We ran GFN1-xTB (tight binding) on SnPb3Te4 (#221) (remark: without LO-TO splitting) and found that its ω_max(Γ) is 136 1/cm. As measured, Sn0.25Pb0.75Te (alloy, Fm-3m) has a highest zone-centre phonon of 35.7 cm⁻¹ (film, 300 K, infrared reflectivity).

We ran PBEsol on AlBN2 (P-4m2) (+2.4% shear strain between [100] and [001]) (remark: without LO-TO splitting) and found that its ω_max(Γ) is 941 1/cm.